Simulation summary

Crystal; Symmetry; Case; Theory; Remark; Volume [Å³/atom]; experiment
TlSbP2S6; #4; -; DFT-PBEsol; -; 23.5; -
Al5Ni3Co3Ge; #35; -; MACE-MPA-0 (machine-learned potential); -; 11.9; -
Ge2Cu3ZnO6; P4mm; -; r²SCAN+rVV10; -; 13.1; -
Mo2WO8; #164; -; rev-vdW-DF2; -; 15.6; -
Hg4CdSeTe4; #44; -; DFT (LDA); -; 31.5; -
MoSrS4; #141; -; DFT-r2SCAN; -; 29.1; -
GeClBr; #12; pressurized to 6 GPa; rev-vdW-DF2; -; 23.3; -
ordered Hg0.4Cd0.6Te; #160; biaxial ε_∥ = -1%, (11-20) plane; PET-OMAD-S (machine-learned potential); -; 34.1; -
Mo; Im-3m; +1.2% uniaxial strain along [001]; DFT-r2SCAN; -; 15.8; unstrained Mo (Im-3m): volume 15.59 Å³/atom (diffraction)
Zn3BeSe2Te2; #25; -; SevenNet-l3i5 (machine-learned potential); -; 24.9; -
C3H6Cl6Si3; #2; pressurized to 1 GPa; HSE06+D3(BJ); doubtful: the cell isn't fully relaxed; 15.3; C3H6Cl6Si3 (P-1) at ambient pressure: volume 17.37 Å³/atom (293 K, diffraction)
MoCdF6; #148; biaxial ε_∥ = -1.6%, (0001) plane; PET-OMat-S (machine-learned potential); doubtful: it relaxed to a cell whose proportions differ from the given one's by over 8%; 16.5; -
C24H16; P21; at 8 GPa; CHGNet 0.3.0+D3(BJ) (machine-learned potential); doubtful: it relaxed to a cell whose proportions differ from the given one's by over 8%; 6.9; C24H16 (P21) at ambient pressure: volume 9.31 Å³/atom (293 K, diffraction)
o-Zr3N4; -; -; DFT-r2SCAN; -; 12.4; Zr3N4 (I-43d): volume 10.94 Å³/atom (diffraction)
Bi2InO4F; C2/m; -1.6% biaxial strain in the (001) plane; DFT-r2SCAN; -; 13.8; -
Li2O8IBr; #119; -; DFT-HSE06; -; 13.8; -